When La$_{2}$NbReN$_{6}$ (space group P2$_{1}$, #4) is calculated with HSE06, the calculated direct band gap is 1.13 eV. When Sr2CrRuO6 (space group I4/m, tetragonal) is calculated with r2SCAN, the calculated direct band gap is 0.76 eV. When BaEu$_{2}$SiO$_{5}$ (space group I4/mcm, #140) is calculated with PBE, the calculated direct band gap is 0.29 eV. When K$_{2}$BeZnP$_{2}$ (space group P$\bar{6}$m2, #187) is calculated with HSE06, the calculated direct band gap is 1.57 eV. We ran r2SCAN+U on Ca3CoFe4O12 (space group I41/acd) and found that its calculated direct band gap is 0.39 eV. We ran HSEsol on GaAlSb$_{2}$ (space group P$\bar{4}$m2, #115) and found that its calculated direct band gap is 1.24 eV, its density is 4.97 g cm⁻³ and its signed distance to the hull of all other phases (positive above) is 4 meV/atom. We ran HSE06 on NaTlAg2F6 (space group P21/c) and found that its calculated direct band gap is 2.69 eV. We ran HSE06 on wurtz-stannite Li$_{2}$CdSnS$_{4}$ and found that its calculated direct band gap is 3.07 eV. When Li2CdSnS4 (Pmn21) is measured, the band gap is 3.26 eV (powder, diffuse reflectance). We ran PBE0 on RbSbF6 (space group R-3) and found that its calculated direct band gap is 8.52 eV, its density is 3.76 g cm⁻³ and its signed distance to the hull of all other phases (positive above) is -271 meV/atom. We ran PBE on Na2PtO2 (space group Immm) and found that its calculated direct band gap is 1.81 eV. When Ba$_{2}$VO$_{2}$(PO$_{4}$) (space group Cmcm, #63) is calculated with r2SCAN+U, the calculated direct band gap is 1.62 eV. When NaBiSe$_{2}$ (space group R$\bar{3}$m, #166) is calculated with r2SCAN+rVV10, the calculated direct band gap is 1.58 eV. When LiZnSbO$_{3}$ (space group P$\bar{1}$, #2) is calculated with r2SCAN+U, the calculated direct band gap is 3.68 eV. When CdGeI$_{4}$ (space group C2/m, #12) is calculated with HSE06, the calculated direct band gap is 2.90 eV. When YBi$_{2}$O$_{4}$Cl (space group P4/mmm, #123) is calculated with HSE06+D3, the calculated direct band gap is 2.75 eV, the density is 7.91 g cm⁻³ and the signed distance to the hull of all other phases (positive above) is -93 meV/atom. We ran HSEsol on vacancy-ordered double perovskite Cs2SnBr6 (space group Fm-3m) and found that its calculated direct band gap is 2.52 eV, its calculated band gap including spin-orbit coupling is 2.41 eV, its density is 4.52 g cm⁻³ and its signed distance to the hull of all other phases (positive above) is -72 meV/atom. When LiBiS$_{2}$ (space group R$\bar{3}$m, #166) is calculated with HSE06, the calculated direct band gap is 2.03 eV, the density is 5.46 g cm⁻³ and the signed distance to the hull of all other phases (positive above) is 2 meV/atom. We ran HSE06 on K$_{2}$Pt$_{5}$Cl$_{12}$ (space group P$\bar{1}$, #2) and found that its calculated direct band gap is 2.74 eV. When Cs$_{2}$CuF$_{4}$ (space group Cmce, #64) is calculated with PBE, the calculated direct band gap is 1.57 eV. When NiF$_{3}$ (space group R$\bar{3}$, #148) is calculated with HSE06, the calculated direct band gap is 2.22 eV. We ran HSE06 on LiBaPb$_{2}$MgF$_{9}$ (space group I4mm, #107) and found that its calculated direct band gap is 6.28 eV and its density is 6.55 g cm⁻³. We ran HSE06 on CaBe$_{2}$N$_{2}$ (space group P4/mbm, #127) and found that its calculated direct band gap is 2.02 eV. We ran HSE06 on LiNdSe$_{2}$ (space group P3m1, #156) (remark: 4f levels left out) and found that its calculated direct band gap is 3.33 eV. We ran r2SCAN on AgBiO$_{2}$ (space group P2$_{1}$/m, #11) and found that its calculated direct band gap is 2.24 eV.